Calculated properties

Task: estimate the GGA-PBEsol result for LaTlS2 [R-3m].
Answer: mean electron mass 0.99 electron masses

Task: estimate the GGA-PBEsol result for Ti2VSi2C5 [P3m1] (in the NbTi2Si2C5 lattice).
Answer: net moment 0.04 μB per atom

Q: What does HSE give for CrCa2SbO6 [C2/m] (moments aligned ↑↑↓)?
A: The net moment is 0.10 μB per atom.
In the lab, CrCa2SbO6 (P21/c) shows a saturation moment per atom of 0.236 μB (powder, 5 K, magnetometry).

Q: What does evGW0@r²SCAN give for Cu2CdSnS2Se2 [Amm2]?
A: The computed band gap is 0.32 eV.

Task: estimate the r²SCAN result for Ag2InSbSe4 [Aem2].
Answer: volume 28.5 Å³ per atom

Q: What does r²SCAN give for AgYSSe [P21] (under an applied pressure of 4 GPa)?
A: The volume is 21.9 Å³ per atom.

Task: estimate the BEEF-vdW result for InSbS2 [P2/m].
Answer: density of states within about 0.2 eV of the Fermi level 0.139 states/eV per atom

Task: estimate the SevenNet-l3i5 (machine-learned potential) result for PbPt6Cr [P4/mmm].
Answer: energy of formation -0.19 eV per atom

Task: estimate the r²SCAN result for Mo2ZnMgN4 [P-3m1].
Answer: volume 9.9 Å³ per atom

Q: What does v2-sregTM give for InScAl2N4 [I-4m2] (on the lattice of YScAl2N4)?
A: The mean electron mass is 0.20 electron masses.

Q: What does r²SCAN give for W2ZrNbC4 [P2/m]?
A: The bulk modulus is 325 GPa.

Task: estimate the r²SCAN+rVV10 result for C2H6Se6 [P21/c] (at 6 GPa).
Answer: computed band gap 0.00 eV

Q: What does MACE-MPA-0 (machine-learned potential) give for Ru7NiV2Si6 [Fmm2] (-0.75% equibiaxial strain in (001))?
A: The energy relative to the unstrained cell is 1.615 meV/atom and the mean in-plane stress, positive in tension is -2.679 GPa.

Q: What does MACE-MPA-0 (machine-learned potential) give for Cu5Mn3 [P2/m]?
A: The energy of formation is 0.13 eV per atom.

Task: estimate the MACE-MPA-0 (machine-learned potential) result for GaNi2Ru [P4/mmm].
Answer: volume 12.4 Å³ per atom

Q: What does PET-OMat-S (machine-learned potential) give for PbGe2Se3 [P21/m]?
A: The lowest optical phonon at the zone centre (negative if imaginary) is 26.01 cm⁻¹.